- Ba3Al4O9 [P-1]: r²SCAN shear modulus 33 GPa, Young's modulus 86 GPa
- Hg2Ni3SbO8 [P43212]: r²SCAN+U shear modulus 39 GPa, Young's modulus 107 GPa
- TiVFe4Si2 [R-3m], without spin polarization: r²SCAN shear modulus 113 GPa, Young's modulus 296 GPa
- LaNb3O8 [Pmma]: r²SCAN shear modulus 70 GPa, Young's modulus 186 GPa
- CaHfZrN3 [P3m1]: GGA-PBEsol shear modulus 149 GPa, Young's modulus 360 GPa
- CoRu3B6 [P3m1]: GGA-PBEsol shear modulus 180 GPa, Young's modulus 453 GPa
- Cs3AgAl4O8 [P-1]: GGA-PBEsol shear modulus 10 GPa, Young's modulus 26 GPa
- Li2In3Ge3 [Imm2]: GGA-PBEsol shear modulus 26 GPa, Young's modulus 65 GPa
- HgSe [P-3m1]: r²SCAN+D4 shear modulus 10 GPa, Young's modulus 26 GPa; vs lab value: HgSe (F-43m): shear modulus = 14.8 GPa (isotropic average of measured elastic constants)
- Cs2GeCl2F2 [Pnma]: r²SCAN+rVV10 shear modulus 8 GPa, Young's modulus 20 GPa
- Th4GeSi [I422]: r²SCAN shear modulus 44 GPa, Young's modulus 111 GPa
- CaY5P2S4 [C2/m]: r²SCAN shear modulus 59 GPa, Young's modulus 145 GPa
- InSnSb9 [R3m]: r²SCAN+rVV10 shear modulus 25 GPa, Young's modulus 62 GPa
- FeBeGe [I4mm]: GGA-PBEsol shear modulus 138 GPa, Young's modulus 334 GPa
- LiRu4RhPd2 [P-3m1]: r²SCAN shear modulus 95 GPa, Young's modulus 245 GPa
- TlFeF4 [P21/m]: r²SCAN+U shear modulus 19 GPa, Young's modulus 48 GPa
- Hf3CuBe2Ge3 [P-62m]: r²SCAN shear modulus 103 GPa, Young's modulus 249 GPa
- Ag3Ge2Si3P6 [I-43m]: r²SCAN+rVV10 shear modulus 45 GPa, Young's modulus 115 GPa
- RbBaP [P63/mmc]: r²SCAN+rVV10 shear modulus 20 GPa, Young's modulus 50 GPa
- TaSb2 [C2/m]: r²SCAN+rVV10 shear modulus 81 GPa, Young's modulus 197 GPa
- CuTeSeI [P21/c]: r²SCAN+rVV10 shear modulus 11 GPa, Young's modulus 27 GPa
- BaFeO3 [P63/mmc]: r²SCAN shear modulus 71 GPa, Young's modulus 179 GPa
- Si2ON2 [Aea2]: r²SCAN shear modulus 106 GPa, Young's modulus 266 GPa; vs lab value: Si2ON2 (Cmc21): shear modulus = 92 GPa (ceramic, hot-pressed), Young's modulus = 222 GPa (ceramic, hot pressed with 5 wt% MgO, 99% dense)
- Cu2Pt4SiB2S10 [P2221]: r²SCAN shear modulus 43 GPa, Young's modulus 114 GPa
- CsNb6S8 [P-6]: GGA-PBEsol shear modulus 67 GPa, Young's modulus 167 GPa
- Sc3NbN4 [Pm-3m]: GGA-PBEsol shear modulus 185 GPa, Young's modulus 445 GPa
- LiIn3As2Se2 [P-4m2]: r²SCAN+rVV10 shear modulus 21 GPa, Young's modulus 54 GPa
- BaIn2SnTe4 [P-421c]: r²SCAN+rVV10 shear modulus 13 GPa, Young's modulus 32 GPa
- CsKIn2Sb8 [Pmn21]: r²SCAN+rVV10 shear modulus 14 GPa, Young's modulus 36 GPa
- K5Li2Te2 [P4/nmm]: r²SCAN shear modulus 5 GPa, Young's modulus 12 GPa
- half-Heusler TiFeSb: r²SCAN shear modulus 65 GPa, Young's modulus 160 GPa
- Al10As4S9 [P63]: r²SCAN+rVV10 shear modulus 30 GPa, Young's modulus 72 GPa